First-principles data

CdCa2Sb2 (Pnma, orthorhombic)
functional: r2SCAN meta-GGA
cell volume per atom: 30.0 Å³ per atom
lab value: volume 29.25 Å³/atom (120 K, diffraction)

Cs2CoS2F (P-3m1)
functional: r2SCAN meta-GGA
cell volume per atom: 22.1 Å³ per atom

BiSb2Au3F18 (Immm, orthorhombic)
functional: DFT (PBEsol)
cell volume per atom: 20.7 Å³ per atom

Nb4BSi (P4/mcc, tetragonal)
functional: MACE-MPA-0 (machine-learned potential)
cell volume per atom: 15.3 Å³ per atom

Mo2Ta5 (R-3m, rhombohedral)
functional: r2SCAN+SOC
cell volume per atom: 17.2 Å³ per atom

Sn5In4 (C2/m, monoclinic)
functional: r2SCAN meta-GGA
cell volume per atom: 27.0 Å³ per atom

BiInCuCo (Pmn2_1, orthorhombic)
functional: r2SCAN meta-GGA
cell volume per atom: 17.7 Å³ per atom

InAgS2O8 (C2/m, monoclinic)
functional: DFT (PBEsol)
cell volume per atom: 13.7 Å³ per atom

Na2RbAsO4 (I222, orthorhombic)
functional: MACE-MPA-0 (machine-learned potential)
cell volume per atom: 16.6 Å³ per atom

Y8C3N (R-3m, rhombohedral)
functional: PET-MAD-S 1.6 (machine-learned potential)
cell volume per atom: 22.8 Å³ per atom

Mo3Ta2Ti (P4/mmm, tetragonal)
functional: EAM (force field)
cell volume per atom: 16.6 Å³ per atom

NbTi2CN2 (I4mm, tetragonal)
functional: r2SCAN meta-GGA
cell volume per atom: 10.2 Å³ per atom

Bi2ZnSc6 (P-62m, hexagonal)
functional: DFT (PBEsol)
cell volume per atom: 22.7 Å³ per atom

BiSc4TeS2 (Pmmm, orthorhombic)
functional: r2SCAN meta-GGA
cell volume per atom: 22.5 Å³ per atom

ordered Sn0.5Ge0.5C (P-4m2, tetragonal)
functional: DFT (PBEsol)
cell volume per atom: 13.8 Å³ per atom

Ni2RuY3 (P4/mmm, tetragonal)
functional: DFT (PBEsol)
cell volume per atom: 18.6 Å³ per atom

Bi2CoLa4 (Cmmm, orthorhombic)
functional: DFT (PBEsol)
cell volume per atom: 29.4 Å³ per atom

In5Zn2Zr2Hf2 (Pm, monoclinic)
functional: SOGGA11
cell volume per atom: 21.9 Å³ per atom

Zn2AgPd8 (C2/m, monoclinic)
functional: PET-OMAD-S (machine-learned potential)
cell volume per atom: 14.4 Å³ per atom

SnCd4S3Te2 (R3m, rhombohedral)
functional: DFT (PBEsol)
cell volume per atom: 23.2 Å³ per atom

RbAuS2 (P4/mbm)
functional: r2SCAN+SOC
cell volume per atom: 26.8 Å³ per atom

AgSbSe3 (C2/m, monoclinic)
functional: PET-OMat-S (machine-learned potential)
cell volume per atom: 28.2 Å³ per atom

Zn2HgS3 (Fdd2, orthorhombic)
functional: r2SCAN meta-GGA
cell volume per atom: 21.5 Å³ per atom

MgHg2ZnSe4 (I-42m)
functional: PET-OMat-S (machine-learned potential)
cell volume per atom: 27.9 Å³ per atom

SiSnBi (Cm)
functional: HSE06 hybrid DFT
cell volume per atom: 25.5 Å³ per atom

Ga3AlPAs3 (Pmm2)
functional: r2SCAN meta-GGA
cell volume per atom: 22.1 Å³ per atom

ZnBa2SeO6 (Fm-3m, cubic)
functional: DFT (PBEsol)
cell volume per atom: 12.6 Å³ per atom

TaTiGe (I4/mmm, tetragonal)
functional: PET-OMat-S (machine-learned potential)
cell volume per atom: 17.3 Å³ per atom

Au2MgCa (R-3m, rhombohedral)
functional: PET-MAD-S 1.6 (machine-learned potential)
cell volume per atom: 22.0 Å³ per atom

ZnHgCd3S5 (R3m, rhombohedral)
functional: Stillinger-Weber (force field)
cell volume per atom: 23.8 Å³ per atom

Pb6S2SeTe3 (C2/m)
functional: PET-MAD-S 1.6 (machine-learned potential)
cell volume per atom: 31.3 Å³ per atom

Cd4ZnSeSTe3 (Cm, monoclinic)
functional: Stillinger-Weber (force field)
cell volume per atom: 29.4 Å³ per atom